DFT results

When AlKMo2O8 in P-3m1 is calculated with DFT (PBE), the volume is 16.6 Å³ per atom. We ran DFT (r2SCAN) on CaGe2Mn2 in I4/mmm and found that its density of states within about 0.2 eV of the Fermi level is 0.490 states/eV per atom, its spin polarisation near the Fermi level is -17.92 % and its largest spin moment on one atom is 2.691 μB. As measured, CaGe2Mn2 (I4/mmm) has an ordered moment of 2.7 μB (for Mn, 2 K, neutron diffraction). When a neutral Pt vacancy in Sn2PtS4Se2 in P-3m1 (36-atom cell, from the pure elements) is calculated with DFT (LDA) (remark: doubtful: it includes the strain energy of another functional's geometry), the formation energy is 3.86 eV. When an arsenic substitutional on tellurium in ordered W0.5Mo0.5Se1.5Te0.5 in P3m1 (1 out of 4) is calculated with rev-vdW-DF2, the lattice constant a is 3.348 Å, the lattice constant c is 13.22 Å, the mean distance from the doped site to its 3 nearest neighbours is 2.568 Å and the change in volume per atom is -1.302 %. We ran PBEsol+D3(BJ) on the fcc Cu (001) surface (film 7.3 angstroms in thickness) and found that its computed band gap is 0.00 eV. In the lab, bulk Cu (Fm-3m) shows a band gap of 0 eV (a metal, no gap). We ran DFT (PBEsol) on the (100) surface of NaMgF3 in Pnma (8.2 Å film) and found that its ionization energy is 8.07 eV. We ran DFT (PBE) on BiRuY in F-43m and found that its volume is 24.6 Å³ per atom. We ran DFT (PBEsol) on the delafossite CoO2Pd (11-20) surface (film 4.2 angstroms in thickness) and found that its surface energy is 1.78 J/m². When the (100) surface of WMoIn2As2 in C2/m (9.3 Å film) is calculated with optB86b-vdW (remark: doubtful: it includes the strain energy of another functional's geometry), the surface energy is 0.44 J/m². When ordered In1.5Al0.5O3 in R3 is calculated with mBJ (remark: doubtful), the hole mass (harmonic mean over directions) is 3.089 m_e. We ran DFT (PBEsol) on the ordered Cd0.5Zn0.5Se0.5Te0.5 (11-20) surface in R3m (film 4.3 angstroms in thickness) and found that its computed band gap is 2.08 eV. When the Heusler Cu2InSc (110) surface (film 9.1 angstroms in thickness) is calculated with DFT (PBE), the work function is 4.02 eV.